Relaxed structures from a DFT study of Br on O's site in BaTiO3 (R3m)

They can include metastable forms and reference structures, such as a clean host or a free molecule. Learned potentials proposed many of the starting structures, and made any amorphous part.

A periodic cell (Ba12BrO35Ti12, charge +1), relaxed in r2SCAN with forces of up to 0.24 eV/Å left:
60
Lattice="-5.6797 6.5584 -4.6628 2.8399 8.198 4.6628 5.6797 6.5584 -4.6628" pbc="T T T"
Ba -0.01 9.839 -6.984
O 0.093 14.683 -6.973
O -2.813 9.802 -6.922
O 2.831 9.81 -6.882
O -1.373 12.314 -6.915
O 1.416 12.286 -6.922
Ti -0.062 13.176 -5.905
O -4.13 8.954 -4.658
Ba -2.793 11.506 -4.689
Ba 2.778 11.502 -4.71
O -2.841 6.53 -4.57
O 2.843 6.52 -4.574
Ba 0.002 6.621 -4.615
O -1.368 9.035 -4.57
O 4.392 8.977 -4.645
O 0.006 11.454 -4.563
O 1.453 13.935 -4.567
O 2.85 16.346 -4.558
O 1.437 9.056 -4.534
O 4.248 13.897 -4.517
Ba 0.111 16.34 -4.51
Ti 5.877 9.724 -3.767
Ti -0.01 9.862 -3.558
Ti -2.998 4.995 -3.494
Ti 2.841 14.722 -3.544
Ba -0.09 13.155 -2.352
Ba -0.004 3.288 -2.336
Ba 2.743 8.079 -2.345
Ba -2.791 8.183 -2.291
O -4.166 10.609 -2.312
O -2.841 13.075 -2.254
Ba 5.753 13.234 -2.323
O -1.378 15.585 -2.264
O 1.401 5.74 -2.239
O -1.401 5.751 -2.213
O -0.001 8.158 -2.204
Br 4.281 10.632 -2.216
O -1.436 10.671 -2.245
O 1.339 10.737 -2.166
O 2.742 13.145 -2.166
O 1.44 15.578 -2.232
O 4.292 15.59 -2.219
Ti -2.872 11.456 -1.272
Ti 0.033 16.368 -1.259
Ti -0.008 6.521 -1.232
Ti 5.676 16.413 -1.227
Ti 2.484 11.672 -1.038
O 0.105 4.834 0.035
O 4.256 7.434 0.021
Ba -0.076 9.818 0.03
O 7.039 12.279 0.049
Ba 8.48 14.71 -0.022
O 1.459 7.397 0.091
O 2.761 9.856 0.13
O -1.413 12.32 0.103
O 4.209 12.349 0.131
O 1.332 12.341 0.168
Ti 2.807 8.265 1.069
Ti 5.627 13.075 1.066
O 1.407 9.035 2.402

A periodic cell (Ba26BrO77Ti26, charge +1), relaxed in r2SCAN:
130
Lattice="-2.8399 11.4772 -4.6628 -8.5196 -1.6396 -9.3255 -5.6797 6.5584 9.3255" pbc="T T T"
O -9.913 4.117 -11.562
O -9.947 9.001 -11.558
Ti -11.344 9.851 -10.602
O -8.421 3.187 -9.315
Ba -8.529 8.193 -9.324
O -12.804 10.714 -9.259
O -9.974 5.718 -9.191
O -11.36 8.164 -9.224
O -9.905 10.666 -9.223
O -7.118 10.669 -9.221
Ti -8.327 1.53 -8.452
Ti -11.381 6.572 -8.239
Ti -8.499 11.458 -8.229
O -8.437 -0.077 -6.969
O -7.003 2.421 -6.973
Ba -8.46 5.051 -6.998
Ba -11.369 9.842 -7
Ba -5.697 9.828 -6.976
Br -9.913 2.437 -6.878
O -5.69 4.891 -6.906
O -12.82 7.418 -6.903
O -9.915 7.409 -6.892
O -7.123 7.414 -6.901
O -8.515 9.831 -6.9
O -12.747 12.315 -6.888
O -9.949 12.312 -6.866
O -11.474 4.947 -6.814
Ti -5.701 3.258 -5.942
Ti -8.527 8.225 -5.9
Ti -11.365 13.118 -5.872
Ti -11.713 3.483 -5.684
Ba -5.694 6.545 -4.662
Ba -11.375 6.632 -4.653
Ba -14.205 11.485 -4.667
Ba -8.522 11.484 -4.654
O -5.673 1.607 -4.56
O -7.163 4.086 -4.602
O -4.243 4.12 -4.566
O -8.526 6.535 -4.579
O -7.082 9.03 -4.572
O -4.289 9.015 -4.564
O -12.752 9.056 -4.582
O -9.955 9.052 -4.581
O -5.677 11.443 -4.569
O -11.35 11.469 -4.568
O -15.591 13.938 -4.561
O -12.787 13.937 -4.552
O -9.894 13.961 -4.554
Ba -8.421 1.578 -4.491
O -9.999 4.156 -4.516
Ti -8.564 4.91 -3.6
Ti -2.858 4.935 -3.601
Ti -5.678 9.81 -3.585
Ti -11.358 9.861 -3.585
Ti -14.199 14.754 -3.571
Ba -14.202 8.229 -2.4
Ba -11.37 3.268 -2.276
Ba -5.695 3.293 -2.336
O -12.75 5.755 -2.251
O -11.34 8.171 -2.268
Ba -8.516 8.198 -2.339
Ba -2.837 8.201 -2.324
O -12.789 10.683 -2.261
Ba -5.751 12.983 -2.327
Ba -11.36 13.122 -2.323
O -4.224 0.846 -2.221
O -8.515 3.247 -2.227
O -2.839 3.249 -2.229
O -9.924 5.741 -2.248
O -7.07 5.757 -2.244
O -4.291 5.759 -2.245
O -5.683 8.182 -2.246
O -9.92 10.677 -2.247
O -7.139 10.655 -2.236
O -4.231 10.667 -2.24
O -14.197 13.082 -2.224
O -8.516 13.09 -2.235
O -12.761 15.584 -2.227
Ti -11.329 6.542 -1.305
Ti -5.704 6.573 -1.26
Ti -14.185 11.473 -1.26
Ti -2.871 1.671 -1.214
Ti -8.533 11.468 -1.246
Ba -2.888 4.969 -0.074
O -1.29 2.414 0.004
Ba -8.519 4.92 -0.004
O -12.651 7.308 0.007
Ba -5.677 9.847 -0.003
Ba -11.317 9.861 -0.022
Ba -8.578 14.732 0.035
O -4.231 2.495 0.12
O -11.338 4.865 0.088
O -5.675 4.895 0.099
O -9.893 7.394 0.078
O -7.12 7.401 0.083
O -4.243 7.397 0.096
O -8.522 9.824 0.084
O -12.757 12.312 0.095
O -9.969 12.31 0.092
O -7.082 12.313 0.086
O -11.366 14.732 0.096
O -5.763 14.772 0.155
Ti -5.691 3.302 1.104
Ti -8.537 8.21 1.069
Ti -11.359 13.122 1.085
Ti -5.695 13.146 1.068
Ba -11.32 6.534 2.339
Ba -5.765 6.617 2.311
Ba -8.529 11.479 2.329
O -7.137 4.113 2.423
O -8.53 6.531 2.427
O -9.943 9.036 2.418
O -7.085 9.051 2.417
O -5.689 11.469 2.415
O -9.933 13.94 2.425
O -7.139 13.939 2.44
O -8.547 16.361 2.441
O -4.339 4.177 2.505
Ti -8.529 4.914 3.413
Ti -5.699 9.872 3.392
Ti -8.528 14.743 3.413
Ba -8.558 8.226 4.651
O -7.132 10.682 4.749
Ba -8.514 17.977 4.659
O -7.104 5.763 4.767
O -4.359 5.783 4.843
O -5.713 8.178 4.763
O -8.533 13.097 4.758
Ti -5.833 6.642 5.832
O -7.121 7.379 7.071

A periodic cell (Ba12BrO35Ti12, charge +1), relaxed in HSE06 with forces of up to 0.17 eV/Å left:
60
Lattice="-5.6797 6.5584 -4.6628 2.8399 8.198 4.6628 5.6797 6.5584 -4.6628" pbc="T T T"
O 0.097 14.666 -6.962
O -2.815 9.791 -6.912
O 2.827 9.795 -6.862
O -1.357 12.323 -6.897
O 1.421 12.283 -6.907
Ti -0.053 13.176 -5.946
Ba -2.789 11.506 -4.702
Ba 2.774 11.501 -4.726
O -2.851 6.513 -4.552
O 2.845 6.508 -4.556
Ba -0.001 6.634 -4.636
O -4.131 8.956 -4.644
O -1.348 9.044 -4.552
O 4.417 8.976 -4.641
O 1.432 9.068 -4.502
O 0.007 11.446 -4.549
O 1.467 13.944 -4.545
O 4.232 13.898 -4.488
Ba 0.129 16.334 -4.524
O 2.852 16.322 -4.535
Ti 5.871 9.732 -3.799
Ti -0.01 9.874 -3.592
Ti 2.838 14.72 -3.57
Ti -3.008 5.003 -3.528
Ba 2.741 8.068 -2.359
Ba -0.108 13.153 -2.374
Ba -2.789 8.191 -2.315
O -4.155 10.609 -2.295
Ba 5.763 13.242 -2.343
O -1.363 15.592 -2.257
Ba 2.829 18.034 -2.332
O -1.391 5.761 -2.193
O 1.394 5.753 -2.23
O -0.001 8.142 -2.185
Br 4.283 10.628 -2.189
O -1.443 10.672 -2.222
O -2.841 13.055 -2.24
O 1.415 15.591 -2.216
O 4.306 15.595 -2.194
O 1.336 10.758 -2.134
O 2.719 13.142 -2.135
Ti -0.005 6.521 -1.269
Ti -2.87 11.451 -1.314
Ti 0.015 16.387 -1.291
Ti 5.683 16.414 -1.269
Ti 2.453 11.697 -1.049
O 0.117 4.815 0.033
O 4.253 7.439 0.034
Ba -0.081 9.811 0.019
Ba 8.472 14.706 -0.045
O 1.472 7.4 0.105
O 2.759 9.841 0.144
O -1.41 12.327 0.127
O 7.03 12.277 0.064
O 4.219 12.358 0.148
O 1.333 12.338 0.189
Ti 2.81 8.264 1.024
Ti 5.633 13.078 1.023
Ba 2.826 11.484 2.303
O 1.395 9.03 2.414

A periodic cell (Ba12BrO35Ti12, net moment 1 μB), relaxed in HSE06 with forces of up to 0.13 eV/Å left:
60
Lattice="-5.6797 6.5584 -4.6628 2.8399 8.198 4.6628 5.6797 6.5584 -4.6628" pbc="T T T"
O 0.085 14.676 -6.971
O -2.82 9.803 -6.909
O 2.832 9.795 -6.855
O -1.362 12.329 -6.901
O 1.418 12.288 -6.906
Ti -0.054 13.186 -5.937
Ba -2.778 11.502 -4.68
Ba 2.771 11.501 -4.726
O -2.851 6.522 -4.553
O 2.845 6.527 -4.555
Ba -0.001 6.63 -4.645
O -4.148 8.951 -4.647
O -1.376 9.02 -4.579
O 4.41 8.976 -4.639
O -0.004 11.44 -4.583
O 1.46 13.956 -4.592
O 2.85 16.385 -4.577
O 1.435 9.047 -4.541
O 4.247 13.907 -4.518
Ba 0.141 16.332 -4.508
Ti 5.869 9.725 -3.784
Ti 0.046 9.909 -3.557
Ti -2.997 5.008 -3.523
Ti 2.837 14.64 -3.519
Ba -0.07 13.136 -2.361
Ba 2.735 8.076 -2.343
Ba -2.78 8.192 -2.305
O -4.164 10.604 -2.302
O 1.283 10.68 -2.254
O 2.716 13.231 -2.258
Ba 5.778 13.245 -2.336
O -1.36 15.587 -2.261
Ba 2.829 18.032 -2.339
O 1.402 5.75 -2.222
O -1.393 5.757 -2.179
O -0.002 8.118 -2.201
O -1.451 10.662 -2.243
Br 4.279 10.652 -2.199
O -2.834 13.049 -2.226
O 1.416 15.613 -2.232
O 4.318 15.605 -2.213
Ti -0.001 6.526 -1.254
Ti -2.866 11.399 -1.281
Ti 0.06 16.411 -1.258
Ti 5.673 16.418 -1.255
Ti 2.471 11.649 -0.973
O 0.113 4.804 0.034
O 4.265 7.429 0.032
Ba -0.08 9.803 0.011
O 1.473 7.374 0.114
O 2.724 9.806 0.147
O -1.398 12.329 0.127
O 7.016 12.291 0.065
O 1.328 12.37 0.226
O 4.222 12.386 0.155
Ti 5.633 13.092 1.039
Ti 2.818 8.253 1.068
Ba 2.839 11.476 2.314
O 1.408 9.022 2.42
Ba 2.803 8.138 4.613

A periodic cell (Ba12BrO35Ti12, charge +1), relaxed in DD-RSH-CAM with forces of up to 0.14 eV/Å left:
60
Lattice="-5.6797 6.5584 -4.6628 2.8399 8.198 4.6628 5.6797 6.5584 -4.6628" pbc="T T T"
O 0.101 14.661 -6.963
O -2.818 9.788 -6.914
O 2.828 9.787 -6.858
O -1.348 12.328 -6.892
O 1.421 12.282 -6.91
Ti -0.044 13.177 -5.953
Ba -2.789 11.504 -4.703
Ba 2.773 11.504 -4.739
O 2.846 6.502 -4.555
Ba -0.005 6.641 -4.639
O -4.129 8.956 -4.647
O 4.429 8.979 -4.64
O -2.856 6.508 -4.549
O -1.341 9.051 -4.546
O 1.429 9.073 -4.495
O 0.008 11.443 -4.547
O 1.469 13.945 -4.543
O 4.224 13.897 -4.478
Ba 0.13 16.333 -4.523
O 2.848 16.314 -4.529
Ti 5.878 9.731 -3.804
Ti -0.009 9.88 -3.593
Ti 2.834 14.718 -3.566
Ti -3.007 5.005 -3.533
Ba 2.738 8.062 -2.364
Ba -0.114 13.159 -2.376
Ba -2.783 8.189 -2.315
O -4.15 10.608 -2.294
Ba 5.765 13.247 -2.35
O -1.362 15.597 -2.258
Ba 2.824 18.032 -2.335
O -1.383 5.761 -2.189
O 1.393 5.754 -2.228
O 0.001 8.131 -2.178
Br 4.289 10.625 -2.202
O -1.446 10.672 -2.22
O -2.844 13.045 -2.234
O 1.407 15.596 -2.214
O 4.312 15.6 -2.186
O 1.333 10.768 -2.131
O 2.708 13.142 -2.131
Ti 0 6.517 -1.269
Ti -2.867 11.448 -1.318
Ti 0.007 16.393 -1.292
Ti 5.691 16.414 -1.273
Ti 2.449 11.7 -1.052
O 0.122 4.805 0.032
O 4.247 7.444 0.031
Ba -0.086 9.808 0.015
Ba 8.472 14.705 -0.048
O 1.479 7.402 0.107
O 2.751 9.835 0.147
O -1.408 12.33 0.132
O 7.018 12.279 0.061
O 1.33 12.339 0.187
O 4.218 12.366 0.151
Ti 2.813 8.268 1.021
Ti 5.628 13.077 1.021
Ba 2.826 11.483 2.305
O 1.393 9.029 2.415

A periodic cell (Ba12BrO35Ti12, net moment 1 μB), relaxed in DD-RSH-CAM with forces of up to 0.17 eV/Å left:
60
Lattice="-5.6797 6.5584 -4.6628 2.8399 8.198 4.6628 5.6797 6.5584 -4.6628" pbc="T T T"
O 0.088 14.673 -6.972
O -2.822 9.8 -6.905
O -1.357 12.337 -6.898
O 1.418 12.289 -6.906
O 2.834 9.791 -6.849
Ti -0.047 13.186 -5.95
Ba -0.003 6.642 -4.65
Ba -2.776 11.5 -4.681
Ba 2.775 11.504 -4.731
O 2.846 6.524 -4.551
O -4.143 8.951 -4.649
O -1.375 9.021 -4.576
O 4.423 8.979 -4.636
O -0.002 11.44 -4.583
O 1.46 13.96 -4.59
O 2.847 16.382 -4.577
O -2.852 6.516 -4.545
O 1.432 9.049 -4.541
O 4.243 13.911 -4.515
Ba 0.142 16.332 -4.5
Ti 5.877 9.723 -3.79
Ti 0.052 9.917 -3.563
Ti -2.998 5.006 -3.529
Ti 2.834 14.637 -3.526
Ba -0.077 13.142 -2.363
Ba 2.728 8.076 -2.348
Ba -2.773 8.192 -2.308
O -4.163 10.603 -2.3
O 1.26 10.675 -2.266
O 2.72 13.245 -2.267
Ba 5.776 13.247 -2.34
O -1.357 15.589 -2.255
Ba 2.825 18.027 -2.339
O -1.386 5.753 -2.176
O 1.402 5.751 -2.218
O 0 8.104 -2.188
Br 4.28 10.646 -2.213
O -1.46 10.663 -2.243
O -2.836 13.042 -2.22
O 1.412 15.616 -2.23
O 4.328 15.61 -2.207
Ti 0 6.516 -1.257
Ti -2.866 11.395 -1.288
Ti 0.055 16.415 -1.259
Ti 5.68 16.419 -1.26
Ti 2.467 11.659 -0.97
O 0.119 4.796 0.036
O 4.262 7.43 0.033
Ba -0.09 9.8 0.006
O 1.48 7.378 0.12
O -1.4 12.334 0.135
O 7.008 12.295 0.068
O 2.728 9.795 0.155
O 1.313 12.364 0.227
O 4.226 12.398 0.163
Ti 5.632 13.094 1.038
Ti 2.822 8.249 1.06
Ba 2.84 11.47 2.322
O 1.404 9.02 2.421
Ba 2.805 8.142 4.608
